crystal & symmetry & case & functional & remark & result & lab value \\
\hline
InGa$_{2}$As$_{3}$ & P31m & Sb replacing As (next to 4 Ga), 1 out of 18 & r²SCAN & - & unit-cell edge length a 7.130 Å; cell length c 6.786 Å; avg. dopant–NN distance (4 neighbors) 2.630 Å; volume change per atom 1.322 % & - \\
Ga$_{2}$Al$_{2}$P$_{3}$As & P1 & - & mTASK & - & calculated largest E$_{g}$ near the Fermi energy 2.498 eV; calculated ε(lowest unoccupied) − ε(highest occupied) 2.498 eV & - \\
Nb$_{5}$Pd$_{4}$Au & P4/mmm & (110) surface, d$_{slab}$ = 7.9 Å & r²SCAN+D3(BJ) & - & work function 4.24 eV & - \\
YHBrI & - & neutral missing Y atom in a sheet, calculated in a cell of 36 atoms & HSE06 & doubtful: differences from other cells or methods may come from unequal k-meshes, smearings or other settings & maximum local spin moment 0.497 Bohr magnetons & - \\
Ti8In & I4/mmm & (001) surface, 7.8 Å film & r²SCAN & - & avg. NN distance r$_{NN}$ 2.756 Å; slab thickness between the outermost nuclei 6.276 Å; min. internuclear distance 2.693 Å & - \\
Mn$_{5}$ZnGa$_{2}$ & I4/mmm & (100) surface, d$_{slab}$ = 5.6 Å & PBEsol & doubtful & maximum local spin moment 3.059 Bohr magnetons & - \\
Ag$_{2}$Cu & P3m1 & Cd replacing Ag (site 3 of 6), 1 out of 24 & r²SCAN & - & mean density of states in a window of roughly ±0.4 eV centred on E$_{F}$ 0.262 states/eV per atom & - \\
HfGeO4 & I41/amd & (110) surface, 11.8 Å film & HSE12s & - & calculated band gap 5.67 eV & - \\
imiterite Ag$_{2}$HgS$_{2}$ & - & - & PET-MAD-S 1.6+D3(BJ) (machine-learned potential) & - & cell volume per atom 20.2 Å^3/atom & volume = 20.34 Å³/atom (diffraction) \\
Hf$_{2}$Ir$_{2}$Co$_{2}$InGa & P$\bar{4}$m2 & neutral Co-on-Ga antisite defect, calculated in a cell of 32 atoms & PBEsol & - & mean density of states in a window of roughly ±0.4 eV centred on E$_{F}$ 0.568 states/eV per atom; spin polarization around the Fermi energy 1.53 %; total spin magnetic moment of the cell 9.917 Bohr magnetons; maximum local spin moment 1.794 Bohr magnetons & - \\
YB6 & Pm-3m & Al substituting for B, 1 in 24 & PET-OMat-S (machine-learned potential) & - & substitutional energy 2.92 eV & - \\
pyrochlore lutetium titanate & Fd$\bar{3}$m & - & r²SCAN & - & absorption edge at α = 10 μm⁻¹ 3.469 eV; reflectivity R(λ = 589 nm) 17.89 %; index of refraction n for 589 nm light 2.466; Im(ñ) at 589 nm 0.000; index of refraction n for 193 nm light 2.746 & - \\